Computed values

antimonselite (Sb₂Se₃), -1% equibiaxial strain in (100) by HSE06+D3 (remark: without LO-TO splitting) => highest zone-center phonon 242 cm-1 [experimental value: Sb2Se3 (Pnma): highest zone-centre phonon 213 cm⁻¹ (at 300 K, by Raman spectroscopy, on a single crystal)]
TiCr2 (Fd-3m), +0.5% uniaxial strain along [111] by PET-OMat-S (machine-learned potential) (remark: without LO-TO splitting) => highest zone-center phonon 413 cm-1
GeSb₂Te₄ (R3m, #160), +1% equibiaxial strain in (0001) by r2SCAN+rVV10 (remark: without LO-TO splitting) => highest zone-center phonon 182 cm-1 [experimental value: GeSb2Te4 (alloy, R-3m): highest zone-centre phonon 172.5 cm⁻¹ (film, Raman scattering at 633 nm)]
Mg₃S₃SeZn (R3m, #160), +1.5% equibiaxial strain in (11-20) by PBEsol (remark: without LO-TO splitting) => highest zone-center phonon 381 cm-1
Ta4SnC2As (P-6m2) by PBEsol (remark: without LO-TO splitting) => highest zone-center phonon 661 cm-1
Au₂Ga₂S₃Se (P3m1, #156), pressurized to 3 GPa by r2SCAN+D3(BJ) (remark: without LO-TO splitting) => highest zone-center phonon 354 cm-1
C₄MoTi₄W (Pm, #6), (001) biaxial strain, ε∥ = +1.5%, ε⊥ = 0 by r2SCAN (remark: without LO-TO splitting) => highest zone-center phonon 685 cm-1
B₃CW₆ (Amm2, #38) by HSE06 (remark: without LO-TO splitting) => highest zone-center phonon 599 cm-1
full-Heusler TaFe2Al (Fm-3m), at 8 GPa by PBEsol (remark: without LO-TO splitting) => highest zone-center phonon 364 cm-1
SeSi₂TeZr₂ (P4mm, #99) by PBEsol (remark: without LO-TO splitting) => highest zone-center phonon 337 cm-1
Hg2Zn4Se3Te3 (P3m1) by PBEsol (remark: without LO-TO splitting) => highest zone-center phonon 222 cm-1
As₃B₄Ga₂Sb₃ (P3m1, #156), +1% equibiaxial strain in (0001) by PBEsol (remark: without LO-TO splitting) => highest zone-center phonon 641 cm-1